First-principles data

## Ti3Pd4 (Cmcm), interstitial C atom
r2SCAN results
binding energy of an extra carbon atom to the host lattice: 0.57 eV
volume change on inserting one C atom: 6.5 Å^3
change in total cell magnetisation on addition of one carbon atom: 0.58 Bohr magnetons

## Pt2MnSi (Cmcm), (021) surface
r2SCAN results
E_vac − EF: 4.72 eV

## Y3AgN (Pnma)
r2SCAN results
bulk modulus B: 90 GPa

## (010)-oriented Cs2Ag2ZrTe4 surface (C222)
the study of adsorption in HSE06 (starting from r2SCAN's structures) results
CO adsorption energy (HSE06): 0.00 eV

## AgCd15Be8O24 (P1)
r2SCAN results
bulk modulus B: 137 GPa

## CaNi4O8 (R-3m)
r2SCAN+U results
Li intercalation capacity: 129 mAh/g

## As2Te2S (R-3m), interstitial Zn atom
the study of a defect (r2SCAN+rVV10, against HSE06's band edges) results
mid-gap defect formation energy in the most favourable chemical-potential limit: 1.69 eV
interstitial E_f at EF = Eg/2 (elemental chemical potential): 0.05 eV

## Li4Pd2Sn (R-3m)
r2SCAN+rVV10 results
enthalpy of formation: -0.42 eV atom⁻¹

## Ta6NbW3 (P21/m)
r2SCAN results
density: 16.62 g/cc
energy relative to competing phases: 16 meV/atom
E_coh per atom: 7.86 eV atom⁻¹
density of states at the Fermi energy: 0.95 per eV per atom

## GaTi8N4 (I4/m), interstitial C
r2SCAN results
remark: with one N atom pushed out of its site
volume change on inserting one C atom: 3.4 Å^3

## Sc3CrO6 (R-3)
r2SCAN results
bulk modulus B: 192 GPa

## Y3Ag4Al4 (Immm)
r2SCAN results
density: 5.86 g/cc
energy relative to competing phases: 83 meV/atom
E_coh per atom: 3.84 eV atom⁻¹
density of states at the Fermi energy: 0.75 per eV per atom

## Na2CuF4 (P2_1/c), start: r²SCAN
G₀W₀@r2SCAN results
r2SCAN+G0W0 band gap: 5.95 eV
G0W0/r2SCAN lowest spin-allowed direct bandgap: 5.95 eV
energy separation between spin-up and spin-down conduction band edges from one-shot GW on r2SCAN: 1.50 eV
energy separation between the spin-up and spin-down valence band maxima in single-shot GW starting from r2SCAN: 0.59 eV

## wurtzite MgS (P6_3mc)
r2SCAN+rVV10 results
volume: 22.4 Å³/atom
experiment: MgS (Fm-3m): volume = 17.61 Å³/atom (diffraction)

## NiAs-type TiAs (P6_3/mmc)
PBEsol results
volume: 17.1 Å³/atom

## ZrMoN (P4/nmm)
LDA results
bulk modulus B: 276 GPa

## antifluorite Rb2Te (Fm-3m)
the study of doping limits (r2SCAN, against HSE06's band edges) results
n-type Fermi-level limit below EC: -0.83 eV
p-type pinning energy relative to the VBM: 0.57 eV

## ZrGe2O6 (P-31m)
HSEsol results
theoretical electronic band gap: 5.39 eV

## WIr2 (Cmcm)
r2SCAN results
modulus of elasticity in shear: 206 GPa
modulus of elasticity: 522 GPa

## DySbTe2Se (R3m)
the RPA on parting layers (on PBEsol's orbitals, with r2SCAN+rVV10's spacing and relaxation) results
RPA exfoliation energy: 29.1 meV/Å²

## (40-1)-oriented CaCu2Sn2 surface (C2/m)
r2SCAN results
E_vac − EF: 3.83 eV

## (230)-oriented Na2SnBi surface (Pbcm)
r2SCAN+rVV10 results
γ_surf: 0.46 J m-2

## BaCa2MgSi2O8 (P-3)
r2SCAN results
density: 4.09 g/cc
energy relative to competing phases: -8 meV/atom
E_coh per atom: 6.11 eV atom⁻¹

## (001)-oriented ZrGaAl2 surface (I4/mmm)
r2SCAN results
γ_surf: 1.70 J m-2

## AlTa2O6 (P4_2/mnm)
HSE06 results
theoretical smallest direct band-gap energy Eg,dir: 1.54 eV

## (101)-oriented OsSi2 surface (Cmce)
r2SCAN results
γ_surf: 1.74 J m-2

## Ni2HfGe (Cmcm)
r2SCAN results
mean formation energy of a set of vacancies: 1.68 eV

## Ag4MnIr3(SO4)8 (P-1)
r2SCANh results
theoretical electronic band gap: 0.95 eV

## Hf2BBi (P6_3/mmc), interstitial C atom
r2SCAN results
remark: with the framework broken
binding energy of an extra carbon atom to the host lattice: -1.16 eV

## Hf2NbC3 (P-3m1)
r2SCAN+rVV10 results
modulus of elasticity in shear: 211 GPa
modulus of elasticity: 504 GPa

## AgMg2InS4 (Pmn2_1)
r2SCAN results
volume: 23.7 Å³/atom

## Mg3Rh3Ga (I4mm)
r2SCAN results
enthalpy of formation: -0.57 eV atom⁻¹